Computed values

At the DFT (LDA) level, TiMoTe4 (space group P-6m2) (+1.5% shear strain between [1-100] and [11-20]) shows a density of states within about 0.2 eV of the Fermi level of 0.364 states/eV per atom. According to DFT (r2SCAN), L10 iron platinum has a density of states within about 0.2 eV of the Fermi level of 0.568 states/eV per atom, a mean Fermi velocity of 5.864 10⁵ m/s, a spin polarisation near the Fermi level of -49.00 % and a largest spin moment on one atom of 3.162 μB. When it is measured, the ordered moment is 2.8 μB (for Fe, by neutron diffraction, on a bulk sample). According to PW91, ordered Sn0.5Ge0.25Si0.25 (space group Pmm2) (remark: doubtful) has a density of states within about 0.2 eV of the Fermi level of 0.078 states/eV per atom. According to WC, IrPdSi2 (space group Pmm2) has a density of states within about 0.2 eV of the Fermi level of 0.289 states/eV per atom and a mean Fermi velocity of 5.636 10⁵ m/s. According to rev-vdW-DF2, IrPt3Ge2Si2 (space group Pm) (+2% biaxial strain in the (001) plane) has a density of states within about 0.2 eV of the Fermi level of 0.284 states/eV per atom, an energy relative to the unstrained cell of 10.58 meV/atom and a mean in-plane stress, positive in tension of 5.148 GPa. According to DFT (PBEsol), ZrMoN2 (space group P-6m2) has a density of states within about 0.2 eV of the Fermi level of 0.259 states/eV per atom and a mean Fermi velocity of 2.346 10⁵ m/s. According to DFT (PBEsol), PbSi7 (space group R3m) has a density of states within about 0.2 eV of the Fermi level of 0.147 states/eV per atom. At the DFT (PBEsol) level, SnGePb3 (space group Cm) shows a density of states within about 0.2 eV of the Fermi level of 0.232 states/eV per atom. At the RPBE level, TaNbNi2Al4 (space group Cm) (at 2.5 GPa) shows a density of states within about 0.2 eV of the Fermi level of 0.788 states/eV per atom. At the vdW-DF-C09 level, Ba2NbPbO6 (space group P4/mmm) shows a density of states within about 0.2 eV of the Fermi level of 0.084 states/eV per atom. At the DFT (PBE) level, Be2NiCo (space group Fm-3m) shows a density of states within about 0.2 eV of the Fermi level of 0.363 states/eV per atom and a mean Fermi velocity of 5.051 10⁵ m/s. According to SCAN, CoNiPAs (space group Pmm2) (at 8 GPa) has a density of states within about 0.2 eV of the Fermi level of 0.535 states/eV per atom. According to PBE+D3(BJ), CuBeCl4 (space group P-4m2) has a density of states within about 0.2 eV of the Fermi level of 0.586 states/eV per atom, a spin polarisation near the Fermi level of -9.69 % and a largest spin moment on one atom of 0.221 μB. According to GFN1-xTB (tight binding), NbMoS2Se2 (space group P3m1) has a density of states within about 0.2 eV of the Fermi level of 0.780 states/eV per atom. According to DFT (PBEsol), HfCoNiSi2 (space group I-4m2) (-1% uniaxial strain along [110]) has a density of states within about 0.2 eV of the Fermi level of 0.733 states/eV per atom, an energy relative to the unstrained cell of 0.827 meV/atom and a uniaxial stress, positive in tension of -1.997 GPa. At the revTPSS level, Nb5CN4 (space group R-3m) (at 9 GPa) shows a density of states within about 0.2 eV of the Fermi level of 0.404 states/eV per atom. At the DFT (r2SCAN) level, CoPt2Al2 (space group Imm2) (on the lattice of CoNi2Al2) shows a density of states within about 0.2 eV of the Fermi level of 0.497 states/eV per atom. At the DFT (PBEsol) level, AuNiPdSn (space group P3m1) (+2.4% biaxial strain in the (11-20) plane, other dimensions held) shows a density of states within about 0.2 eV of the Fermi level of 0.526 states/eV per atom, a mean Fermi velocity of 4.660 10⁵ m/s, an energy relative to the unstrained cell of 15.77 meV/atom and a mean in-plane stress, positive in tension of 5.675 GPa. According to vdW-DF-cx, NbZr2O6 (space group Immm) (at 4 GPa) has a density of states within about 0.2 eV of the Fermi level of 0.613 states/eV per atom. At the DFT (PBEsol) level, HfMo3N4 (space group P-3m1) (+6.75% shear strain between [1-100] and [0001]) shows a density of states within about 0.2 eV of the Fermi level of 0.369 states/eV per atom, an energy relative to the unstrained cell of 39.38 meV/atom and a shear stress of 18.27 GPa. According to revPBE, NaCl-type lanthanum monoarsenide (remark: doubtful) has a density of states within about 0.2 eV of the Fermi level of 0.084 states/eV per atom. At the DFT (PBE) level, TiWCo4 (space group F-43m) (+2.25% biaxial strain in the (111) plane, other dimensions held) shows a density of states within about 0.2 eV of the Fermi level of 1.658 states/eV per atom, a spin polarisation near the Fermi level of -21.33 %, a largest spin moment on one atom of 0.666 μB, an energy relative to the unstrained cell of 19.36 meV/atom and a mean in-plane stress, positive in tension of 11.02 GPa. According to revPBE, WTi3C4 (space group R-3m) (+0.8% biaxial strain in the (10-10) plane) has a density of states within about 0.2 eV of the Fermi level of 0.264 states/eV per atom. At the AM05 level, ordered Sn0.5Ge2.5Pb2 (space group I-4) shows a density of states within about 0.2 eV of the Fermi level of 0.132 states/eV per atom. According to DFT (PBE), nickeline (nickel monoarsenide) (space group P63/mmc) has a density of states within about 0.2 eV of the Fermi level of 0.556 states/eV per atom and a mean Fermi velocity of 5.529 10⁵ m/s. At the DFT (r2SCAN) level, HgCuAs (space group P4/nmm) shows a density of states within about 0.2 eV of the Fermi level of 0.323 states/eV per atom. At the DFT (r2SCAN) level, Ir3Si (space group Pm-3m) (on the lattice of Ni3Si) shows a density of states within about 0.2 eV of the Fermi level of 0.651 states/eV per atom and a mean Fermi velocity of 4.078 10⁵ m/s. At the DFT (PBE) level, CoNi2Cu (space group P2/m) (-1.6% uniaxial strain along [010]) shows a density of states within about 0.2 eV of the Fermi level of 1.267 states/eV per atom, a mean Fermi velocity of 2.468 10⁵ m/s, a spin polarisation near the Fermi level of -71.08 % and a largest spin moment on one atom of 1.671 μB. At the rev-vdW-DF2 level, InBP2 (space group P-3m1) shows a density of states within about 0.2 eV of the Fermi level of 0.355 states/eV per atom. At the RPBE level, MnAg (space group Pm-3m) (on the lattice of CdAg) shows a density of states within about 0.2 eV of the Fermi level of 0.635 states/eV per atom, a mean Fermi velocity of 6.335 10⁵ m/s, a spin polarisation near the Fermi level of -44.14 %, a shear modulus (Hill average) of 16.79 GPa, a Young's modulus (Hill average) of 42.84 GPa and an elastic constant C11 of 41.78 GPa. According to DFT (r2SCAN), Ni2OSe (space group R-3m) has a density of states within about 0.2 eV of the Fermi level of 0.657 states/eV per atom and a mean Fermi velocity of 3.220 10⁵ m/s. At the DFT (PBE) level, tetragonal chromium monoboride (-0.5% uniaxial strain along [100]) shows a density of states within about 0.2 eV of the Fermi level of 0.511 states/eV per atom.